Calculated properties

r²SCAN gives Zr<sub>3</sub>Te<sub>2</sub> in I4/mmm a magnetic moment per atom of 0.00 μ_B/atom.

r²SCAN predicts that Sr5Al9 in R-3m has a magnetic moment per atom of 0.00 μ_B/atom.

r²SCAN predicts that KScP2O7 in P21/c has a magnetic moment per atom of 0.00 μ_B/atom.

As measured, Co2MnGe (Fm-3m) has a saturation moment per atom of 1.272 μB (polycrystal, saturation magnetisation from M-H loops at 5 K). r²SCAN predicts that Co<sub>2</sub>MnGe in Pmn2<sub>1</sub> has a magnetic moment per atom of 1.70 μ_B/atom.

r²SCAN predicts that Rb2S2 in P-62m has a magnetic moment per atom of 0.00 μ_B/atom.

r²SCAN predicts that SnVO<sub>2</sub> in R-3m (remark: the magnetic order is undecided) has a magnetic moment per atom of 0.00 μ_B/atom.

r²SCAN predicts that Mn<sub>8</sub>Al in Fmmm has a magnetic moment per atom of 0.00 μ_B/atom.

r²SCAN gives Na<sub>3</sub>Zn<sub>2</sub>O<sub>4</sub> in Pnnm (remark: the magnetic order is undecided) a magnetic moment per atom of 0.11 μ_B/atom.

LAK predicts that CaZn<sub>2</sub>P<sub>2</sub> in P-3m1 has a magnetic moment per atom of 0.00 μ_B/atom.

r²SCAN gives Zr<sub>5</sub>AgBi<sub>3</sub> in P6<sub>3</sub>/mcm a magnetic moment per atom of 0.00 μ_B/atom.

r²SCAN predicts that SrCa3Ru4O12 in Pm has a magnetic moment per atom of 0.40 μ_B/atom.

r2SCAN+rVV10 gives molybdenite (MoS<sub>2</sub>) in P6<sub>3</sub>/mmc a magnetic moment per atom of 0.00 μ_B/atom.

r2SCAN+rVV10 gives rock-salt BaO in Fm-3m a magnetic moment per atom of 0.00 μ_B/atom.

r2SCAN+rVV10 predicts that 27R-SiC in R3m has a magnetic moment per atom of 0.00 μ_B/atom.

HSE06 gives Na<sub>2</sub>ZrTeO<sub>6</sub> in R-3 a magnetic moment per atom of 0.00 μ_B/atom.

r2SCAN+rVV10 predicts that CuGa<sub>2</sub>AsSe<sub>2</sub> in I-4m2 has a magnetic moment per atom of 0.00 μ_B/atom.

In experiments on NaFeO2 (R-3m), the saturation moment per atom is 1.25 μB (in a saturating field, pulsed-field magnetization to 25 T). r2SCAN+U gives γ-NaFeO<sub>2</sub> a magnetic moment per atom of 0.00 μ_B/atom.

r²SCAN predicts that Mn<sub>5</sub>Co<sub>2</sub> in R-3m has a magnetic moment per atom of 0.00 μ_B/atom.

r2SCAN+rVV10 predicts that VSe<sub>5</sub> in Cmcm has a magnetic moment per atom of 0.00 μ_B/atom.

r2SCAN+U predicts that MnSnF<sub>6</sub> in R-3 has a magnetic moment per atom of 0.00 μ_B/atom.

r2SCAN+rVV10 predicts that LiBeAs in P4/nmm has a magnetic moment per atom of 0.00 μ_B/atom.

r²SCAN gives orthorhombic Ca<sub>2</sub>Ge a magnetic moment per atom of 0.00 μ_B/atom.

r²SCAN predicts that CaMgF4 in C2/c has a magnetic moment per atom of 0.00 μ_B/atom.

r2SCAN+U predicts that NiOsO4 in Cmmm has a magnetic moment per atom of 0.00 μ_B/atom.

r²SCAN gives CaY2O in R-3m a magnetic moment per atom of 0.00 μ_B/atom.

r²SCAN gives Co<sub>2</sub>Ga<sub>3</sub> in P-3m1 (remark: the magnetic order is undecided) a magnetic moment per atom of 0.26 μ_B/atom.

r²SCAN predicts that Zr4Co2In4Pb in P2/m has a magnetic moment per atom of 0.00 μ_B/atom.

r²SCAN predicts that Ni4As3SeS4 in R3 (remark: the magnetic order is undecided) has a magnetic moment per atom of 0.08 μ_B/atom.

r2SCAN+rVV10 gives Nb<sub>3</sub>MoRu in I4mm a magnetic moment per atom of 0.00 μ_B/atom.

r2SCAN+U gives Ni<sub>2</sub>GeO<sub>4</sub> in Fd-3m a magnetic moment per atom of 0.00 μ_B/atom.

r²SCAN predicts that Mn<sub>3</sub>Pd<sub>7</sub> in C2/m has a magnetic moment per atom of 0.00 μ_B/atom.

r²SCAN gives cotunnite-type SrH2 in Pnma a magnetic moment per atom of 0.00 μ_B/atom.